Simulation summary

According to HSE06+D3, EuF3 [Pnma] has a cell volume per atom of 13 Å^3/atom. Experimentally, EuF3 (Pnma) has a volume of 12.74 Å³/atom (diffraction).
According to r²SCAN, gamma TiAl has a m_spin(Ti) of 0.36 μB.
At the PBE+U level, Sr2(VO)3(SeO3)5 [Pnma] shows a computed direct band gap of 2.50 eV.
According to revPBE+D3, CdI2-type VCl2 [P-3m1] has a m_spin(V) of 2.27 μB.
At the r2SCAN+D4 level, BaPd(IO3)4 [P1] shows a ΔE_f of -0.8 eV atom⁻¹.
At the LDA level, tetragonal ZnF2 shows an ε_s of 8.
At the revTPSS level, Cr2SiO4 [Fddd] shows a m_spin(Cr) of 2.70 μB.
At the optB88-vdW level, HoCoO3 [Pnma] shows a ΔE_f of -2.6 eV atom⁻¹.
At the LDA level, B1 LuN shows a cell length a of 4.656 angstrom. As measured, it has a = 4.76 Å (powder).
At the revPBE level, chalcopyrite CuGaS2 shows a cell volume per atom of 20 Å^3/atom. When it is measured, the volume is 18.72 Å³/atom (diffraction).
At the r²SCAN level, YNi2B2C [I4/mmm] shows a ΔE_f of -0.6 eV atom⁻¹.
At the PBE+U level, perovskite KCoF3 [Pm-3m] shows an elastic constant C33 of 121 GPa, an elastic constant C44 of 29.8 GPa and an elastic constant C66 of 29.8 GPa.
According to r2SCAN+U, TbFeO3 [Pnma] (remark: 4f moments left out) has a m_spin(Fe) of 3.94 μB. Experiment gives it an ordered moment of 4.8 μB (for Fe, 97 K).
According to GGA-PBEsol, LaNi [Cmcm] has a cell length a of 3.787 angstrom, a cell length b of 10.678 angstrom and a lattice constant c of 4.286 angstrom. Experiment gives LaNi (Cmcm) a = 3.907, b = 10.81, c = 4.396 Å (on the paper's own axes).
At the r2SCANh level, defect stannite HgIn2Te4 shows an elastic constant C33 of 38.2 GPa, an elastic constant C44 of 18.4 GPa and an elastic constant C66 of 25.8 GPa. In the lab, it shows a C33 of 44.7 GPa (defect stannite, single crystal, 77 K, ultrasonic), a C44 of 21.4 GPa (defect stannite, single crystal, ultrasonic pulse superposition) and a C66 of 24.1 GPa (defect stannite, single crystal, 77 K or room temperature, ultrasonic pulse superposition).
According to PBE+D3, SrCd2Sb2 [P-3m1] has a cell volume per atom of 30 Å^3/atom. Measurements on it find a volume of 30.04 Å³/atom (diffraction).
At the vdW-DF-cx level, ZrCl4 [P2/c] shows a cell length a of 6.413 angstrom, a cell length b of 7.528 angstrom, a lattice constant c of 6.212 angstrom and a unit-cell angle β of 107.88 °. In experiments on it, a = 6.361, b = 7.407, c = 6.256 Å (X-ray diffraction, on the paper's own axes).
At the BEEF-vdW level, Ti2SnC MAX phase shows a ΔE_f of -0.7 eV atom⁻¹.
According to r2SCAN0, RbSb [P212121] has a cell length a of 7.187 angstrom, a cell length b of 7.409 angstrom and a lattice constant c of 12.872 angstrom. In the lab, it shows a = 7.197, b = 7.315, c = 12.815 Å (diffraction, on the paper's own axes).
At the BLYP level, delta-NbNi3 shows a ΔE_f of -0.3 eV atom⁻¹. In experiments on it, the formation enthalpy is -127.2 kJ/mol (powder, calorimetry).
According to revPBE, Ce6Si4S17 [P-1] has a magnetic moment of 0.1 Bohr magnetons per atom.
According to GGA-PBEsol, TlBiTe2 [R-3m] has a ΔE_f of -0.3 eV atom⁻¹.
At the SCAN level, NdN [Fm-3m] shows a ΔE_f of -1.6 eV atom⁻¹. Experiment gives it a formation enthalpy of -327 kJ/mol (rock salt).
According to HSE06+D3, Fe2(SeO3)3 [P63/m] (remark: D3 may have made this false) has a computed bandgap of 3.7 eV.
At the r2SCAN+rVV10, at 300 K with vibrations level, rock-salt PbTe shows a cell volume per atom of 35 Å^3/atom. Experiment gives it a volume of 33.90 Å³/atom (diffraction).
According to optB86b-vdW, YAuGe [P63mc] has a ΔE_f of -0.9 eV atom⁻¹.
According to LDA, Eu2O2(SO4) [C2/c] has a cell volume per atom of 12 Å^3/atom. In experiments on it, the volume is 12.36 Å³/atom (diffraction).
According to revPBE, KInSe2 [C2/c] has a ΔE_f of -0.9 eV atom⁻¹.
At the SCAN level, defect chalcopyrite ZnGa2S4 [I-4] shows a ΔE_f of -0.9 eV atom⁻¹.
At the LAK level, AlV4S8 [F-43m] shows a cell volume per atom of 19 Å^3/atom.
According to r2SCAN0, paraelectric SbSI [Pnma] has an electronic contribution to the dielectric constant of 7.39. In the lab, SbSI (phase not stated) shows an electronic permittivity of 10 (along c, 295 K).
According to GGA-PBEsol, carlinite (Tl2S) has a cell volume per atom of 28 Å^3/atom. Measurements on it find a volume of 28.91 Å³/atom (diffraction).